compound & space group & case & experimental value & functional & remark & result \\
\hline
4H-Ge & - & -1.5% biaxial strain in the (0001) plane & unstrained Ge (diamond, Fd-3m): highest zone-centre phonon 300.7 cm⁻¹ (single crystal, 298 K, Raman scattering) & Tersoff (force field) & without LO-TO splitting & highest zone-center phonon 343 cm⁻¹ \\
CoNiAl$_{2}$ & P4/mmm & - & - & SevenNet-0 (machine-learned potential) & - & volume 12 Å³ per atom \\
InGaSeTe & Amm2 & - & - & MACE-MPA-0 (machine-learned potential) & - & formation energy -0.4 eV per atom \\
Hf$_{3}$TiO$_{8}$ & Amm2 & on the lattice of Hf3ZrO8 & - & LDA & doubtful & electron effective mass 2.53 electron masses \\
KBiTi$_{2}$O$_{6}$ & P4/mmm & on the lattice of KBiHf2O6 & unstrained K0.5Bi0.5TiO3 (alloy, P4mm): optical gap 3.01 eV (ceramic, direct, UV-visible) & PBEsol & - & calculated smallest direct gap 1.825 eV \\
MgZnSSe & P3m1 & - & - & PBE & - & calculated smallest direct gap 1.769 eV \\
NiCuSn$_{2}$ & P3m1 & - & - & MACE-MPA-0 (machine-learned potential) & - & lowest optical phonon at the zone centre (negative if imaginary) 46.86 cm⁻¹ \\
SiGe & I$\bar{4}$m2 & -2.4% biaxial strain in the (001) plane & Si0.5Ge0.5 (diamond-type random alloy, Fd-3m): highest zone-centre phonon 490 cm⁻¹ (film, 300 K, Raman scattering) & PBE & without LO-TO splitting & highest zone-center phonon 482 cm⁻¹ \\
EuZn$_{2}$As$_{2}$ & P$\bar{3}$m1 & - & ordered moment 7.33 μB (single crystal, for Eu, 4 K, single-crystal neutron diffraction) & PBE & - & largest spin moment on one atom 6.578 μB \\
LiSbSe$_{2}$ & Cm & - & - & PET-MAD-S 1.6 (machine-learned potential) & - & formation energy -0.7 eV per atom \\
Ni$_{2}$Ga$_{3}$ & P$\bar{3}$m1 & - & - & PBEsol & - & density of states within about 0.2 eV of the Fermi level 0.280 states/eV per atom \\
MgZn$_{4}$S$_{4}$Se & R3m & +1.5% uniaxial strain along [0001] & - & PBE & - & electron effective mass 0.17 electron masses \\
PbTiNAs & P3m1 & - & - & r2SCAN & doubtful: it includes the strain energy of another functional's geometry & formation energy -0.5 eV per atom \\
Ge$_{5}$SiN$_{8}$ & Pm & +0.5% uniaxial strain along [010] & - & PBEsol & - & electron effective mass 0.29 electron masses \\
PbSi$_{4}$C$_{7}$ & P$\bar{6}$ & - & - & PBE+D3(BJ) & - & volume 13 Å³ per atom \\
MgZn$_{2}$O$_{3}$ & Cm & - & MgZn2O3 (alloy, P63mc): band gap 3.99 eV (film, optical transmission) & PBEsol & - & calculated band gap 1.3 eV \\
Al$_{4}$B$_{4}$N$_{7}$Sb & Pmm2 & - & - & r2SCAN+D3(BJ) & - & density of states within about 0.4 eV of the Fermi level 0.060 states/eV per atom \\
TiHf$_{2}$NbO$_{8}$ & C2/m & - & - & PBEsol & - & magnetic moment 0.1 μB per atom \\
CoNiSi$_{4}$ & P4/mmm & - & - & LDA & - & formation energy -0.6 eV per atom \\
InGaAl2N4 & No. 111 & -0.5% (001) biaxial strain & - & PBEsol & - & strain normal to the (001) plane 0.582 % \\
SbNi2AlO6 & R3 & - & - & LDA & - & calculated smallest direct gap 0.600 eV \\
Mg4TiSiO8 & F-43m & - & - & SCAN & - & formation energy -3.2 eV per atom \\
Fe$_{5}$CoSe$_{6}$ & P$\bar{3}$m1 & - & - & PBE & - & volume 16 Å³ per atom \\
Hf3TiW8 & R3m & +1.6% uniaxial strain along [0001] & - & PBEsol & - & volume 18 Å³ per atom \\